Computed values

Within r²SCAN, Si2GeO6 (C222) (+2% equibiaxial strain in (001), other strain components zero) (remark: doubtful) is found to have a hole mass (harmonic mean over directions) of 2.860 m_e and an energy relative to the unstrained cell of 8.435 meV/atom.
Within PBE, CsAuCuCl3 (Ama2) (under uniaxial strain of +1.6% in the [100] direction, other dimensions fixed) is found to have a calculated band gap of 1.1 eV.
Within PBE, PtZnSn2 (P-3m1) is found to have a density of states at the Fermi level of 0.413 states/eV per atom and a mean Fermi velocity of 8.537 10⁵ m/s.
ordered GeS0.125Se0.875 (Pm) was studied in HSE06@PBE, where its calculated band gap equals 1.3 eV.
V2CO (R-3m) (pressure: 1.5 GPa) was studied in PBE, where its density of states at the Fermi level equals 0.509 states/eV per atom and its mean Fermi velocity equals 4.258 10⁵ m/s.
Experiment gives SrSb2O6 (P-31m) a volume of 14.35 Å³/atom (294 K, diffraction). PbSb2O6-type strontium metaantimonate was studied in PBEsol, where its volume equals 14 Å³/atom.
Experiment gives Si0.5Ge0.5 (diamond-type random alloy, Fd-3m) a highest zone-centre phonon of 490 cm⁻¹ (film, 300 K, Raman scattering). ordered Si0.5Ge0.5 (R-3m) (+3% equibiaxial strain in (10-10), other strain components zero) was studied in PBE (remark: without LO-TO splitting), where its highest zone-center phonon equals 446 cm-1.
CuGaOTe (P3m1) (pressure: 3 GPa) was studied in PBE, where its density of states within about 0.2 eV of the Fermi level equals 0.473 states/eV per atom and its mean Fermi velocity equals 4.550 10⁵ m/s.
ordered Cd0.5Zn0.5Se (P3m1) was studied in PET-OMAD-S+D3(BJ) (machine-learned potential), where its bulk modulus equals 60 GPa.
Within PBE+U, Ba2ZrTiO6 (Amm2) (shear strain of +2.25% between the [010] and [100] directions) is found to have an electron effective mass of 0.67 m_e.
A nanosheet of ordered W0.5Mo0.5Se2 (uniaxial strain of +2.25% in the sheet plane, transverse to the shortest primitive vector, no Poisson relaxation) was studied in PBE, where its electron affinity equals 3.9 eV.
Within PBEsol, SnGe2O6 (C2/c) (+1% biaxial strain in the (001) plane, other dimensions held) is found to have a calculated smallest direct gap of 2.247 eV.